| compound | space group | method | volume [Å³ per atom] | measured |
|---|---|---|---|---|
| C2H2CuN3 | P-1 | r2SCAN+rVV10 | 10.0 | volume = 10.84 Å³/atom (293 K, diffraction) |